Calculated properties

[MS2] Ge1 La1 Si1 (space group No. 191): mean atomic volume = 22.3 A^3/atom
[r2SCAN+D4] Al1 Ga3 O8 Zn2 (space group No. 166), biaxially strained by -3% in the (0001) plane: ε∞ (isotropic average) = 3.638, static refractive index n(0) averaged over directions = 1.907, birefringence Δn (ne − no) = 0.016
[SevenNet-0 (machine-learned potential)] LiLaS2 (space group P-3m1) (remark: without LO-TO splitting): highest optical phonon frequency at Γ = 290 cm-1
[rMS-RPBEl] AgTlTe (space group Pnma) (remark: doubtful: it includes the strain energy of another functional's geometry): ΔHf = -0.20 eV atom⁻¹; vs experiment: formation enthalpy = -63.59 kJ/mol (298 K, EMF)
[LDA] S1 Se1 Te2 Zr2 (space group No. 156), external pressure of 1 GPa: mean atomic volume = 24.4 A^3/atom
[SCAN+rVV10] B3 Mo1 (space group No. 166), biaxially strained by +2.4% in the (0001) plane: electronic density of states near the Fermi level (within about 0.2 eV) = 0.108 states/eV per atom, strain-induced change in total energy = 19.28 meV/atom, mean in-plane normal stress in the tension-positive convention = 13.77 GPa
[PBEsol] As2 Pd1 Pt2 (space group No. 166): elastic modulus C33 = 276.1 GPa, elastic modulus C44 = 37.39 GPa, Poisson's ratio (Hill) = 0.393, polycrystalline P-wave velocity = 4.089 km s⁻¹, polycrystalline transverse sound velocity = 1.716 km s⁻¹, Debye temperature (elastic) = 224.3 K
[PBEsol] CaRu3B2 (space group P6/mmm): elastic modulus C33 = 367.5 GPa, elastic modulus C44 = 126.4 GPa, ħω_p (directional average) = 4.979 eV, free-carrier plasma energy in the ab plane = 3.877 eV, Drude plasma frequency for light polarized along c = 6.656 eV, bulk resistivity × MFP, directional mean = 7.304 10⁻¹⁶ Ω m²
[PBEsol] LaAlF6 (space group Fm-3m): incompressibility = 87 GPa
[WC] As1 Ge1 Ta1 (space group No. 153): electronic density of states near the Fermi level (within about 0.4 eV) = 0.433 states/eV per atom
[r2SCAN+rVV10] As2 Cs1 H4 Rb1 (space group No. 6): mean atomic volume = 25.5 A^3/atom
[r²SCAN] As1 Ga1, biaxially strained by +1% in the (110) plane: mean atomic volume = 23.1 A^3/atom; vs experiment: unstrained As1 Ga1 (F-43m): volume = 22.59 Å³/atom (diffraction)
[rMS-RPBEl] Ru1 V3 (space group No. 223): ΔHf = -0.30 eV atom⁻¹
[PBEsol] Ag1 Sn1 Y2 (space group No. 225) (remark: without LO-TO splitting): highest optical phonon frequency at Γ = 155 cm-1
[rigid-ion Morse (force field)] anatase TiO2 (space group I41/amd), +2% biaxial strain in the (100) plane, other dimensions held: strain-induced change in total energy = 11.09 meV/atom, mean in-plane normal stress in the tension-positive convention = 7.349 GPa
[r²SCAN] Nb2W3Ta4 (space group P-3m1): mean atomic volume = 17.2 A^3/atom